compound; space group; functional; result; measured
Ca1 Cu2 Y2; P4/mbm, No. 127; r²SCAN; magnetic moment 0.00 μ_B/atom; -
C3 In1 K5 N6; P1, No. 1; HSE; theoretical band gap 3.62 eV; -
paratellurite (TeO2); -; r²SCAN; volume 15.1 A^3/atom; volume = 14.66 Å³/atom (diffraction)
C5 Cr1 Ta5 W1; Cmmm, No. 65; r²SCAN; bulk modulus B 295 GPa; -